First-principles data

| crystal | space group | system | measured | method | result |
|---|---|---|---|---|---|
| NiZr | P-6m2, hexagonal | at 7.5 GPa | NiZr (Cmcm) at ambient pressure: volume 16.65 Å³/atom (diffraction) | PET-MAD-S 1.6 (machine-learned potential) | atomic volume 17 A^3/atom |
| In2Sc3N5 | R-3m, rhombohedral | +0.75% biaxial strain in the (0001) plane | - | MACE-MPA-0+D3(BJ) (machine-learned potential) | min. optical phonon freq. at Γ (imag. as negative) 76.98 cm^-1 |
| AlB2-type HfB2 | - | - | bulk modulus 222 GPa | PET-OMAD-S (machine-learned potential) | bulk modulus 226 GPa |
| PtTaS4 | C2/m, monoclinic | on the lattice of TaPtSe4 | - | rev-vdW-DF2 | density of states within about 0.2 eV of the Fermi energy 0.530 states/eV per atom |
| Ti4S7Se | R3m, rhombohedral | - | - | PET-OMAD-S (machine-learned potential) | bulk modulus 49 GPa |
| SnGaCu6 | Pmm2, orthorhombic | -0.8% biaxial strain in the (001) plane | - | DFT (PBEsol) | ΔE vs. the undeformed cell 1.116 meV/atom; mean in-plane normal stress in the tension-positive convention -1.585 GPa |
| Ru5Co | P-3m1 | -3% biaxial strain in the (0001) plane | - | DFT (PBE) | ε⊥ (normal to the (0001) plane) 1.688 % |
| Zn2Cd2HgS5 | R3m, rhombohedral | +3% biaxial strain in the (0001) plane, other dimensions held | - | DFT (PBE) | me* 0.09 m_e |
| eskolaite (Cr2O3) | - | at 7.5 GPa | Cr2O3 (corundum, R-3c) at ambient pressure: ordered moment 2.76 μB (for Cr) | rev-vdW-DF2 | largest single-site spin moment (m_max) 2.575 μB |
| MoGeSi | I4mm, tetragonal | +0.8% biaxial strain in the (001) plane | - | DFT-LDA | ΔE vs. the undeformed cell 2.379 meV/atom; mean in-plane normal stress in the tension-positive convention 3.607 GPa |
| AgBaAs | P63/mmc, hexagonal | - | - | HSEsol | calculated smallest direct gap 0.561 eV |
| SnSe2 | - | sheet, on the lattice of ZrSe2 | - | DFT (PBEsol) | ionization potential 5.8 eV |